Calculated properties

According to r2SCAN-L, NbW₃S₃Se₅ (#156) (biaxially strained by -2% in the (0001) plane) has a calculated electronic band gap of 0.00 eV.

According to LAK, Pt₂AgCu₃Al₂ (#160) has a calculated electronic band gap of 0.00 eV.

At the BLYP level, PbCa₂CuSi₂O₈ (#164) shows a calculated electronic band gap of 0.00 eV.

At the DFT-HSE06 level, gallium(II) sulfide (GaS) (#225) shows a calculated electronic band gap of 0.00 eV. As measured, GaS (P63/mmc) has a band gap of 2.5 eV.

According to DFT-HSE06, CdZn3O4 (R-3m) has a calculated electronic band gap of 1.90 eV. As measured, CdZn3O4 (alloy, P63mc) has a band gap of 2.46 eV (film, near-band-edge luminescence).

At the AM05 level, Co₃AgPd₂Sb₆ (#148) shows a calculated electronic band gap of 0.00 eV.

According to r2SCAN+D3(BJ), A7 phosphorus (#166) (-3% biaxial (0001) strain at constant perpendicular cell length) has a calculated electronic band gap of 0.00 eV. When unstrained P (black phosphorus (orthorhombic), Cmce) is measured, the band gap is 0.33 eV (4.4 K, scanning tunneling spectroscopy).

At the DFT-HSE06 level, MgBi₄O₈ (#2) shows a calculated electronic band gap of 1.93 eV.

At the DFT-HSE06 level, elpasolite Cs₂NaYbCl₆ (biaxially strained by -1.2% in the (001) plane) (remark: 4f levels left out) shows a calculated electronic band gap of 6.84 eV. Experimentally, Cs2NaYbCl6 (Fm-3m) has an optical gap of 4.12 eV (nanostructure, UV-vis absorption).

At the HSE06+D3(BJ) level, C₃H₆N₁₀O₃ (#1) (under an applied pressure of 2 GPa) shows a calculated electronic band gap of 2.17 eV.

At the DFT-PBEsol level, Li₃PdGa₃Sn₂ (#189) shows a calculated electronic band gap of 0.00 eV.

At the DFT (LDA) level, Pb₂Cd₂S₃Te (#99) shows a calculated electronic band gap of 0.00 eV.

According to DFT-HSE06, Ba₂PbAsBi (#36) has a calculated electronic band gap of 0.34 eV.

According to evGW0@PBEsol, MgZnS₂ (#115) (biaxially strained by +1.5% in the (001) plane) has a calculated electronic band gap of 4.12 eV.

According to GW (G0W0@HSE06), TiNBr (R-3m) (+1.5% biaxial strain in the (0001) plane, other dimensions held) has a calculated electronic band gap of 1.92 eV.

According to DFT-r2SCAN, CsO₂I (#15) has a calculated electronic band gap of 2.10 eV.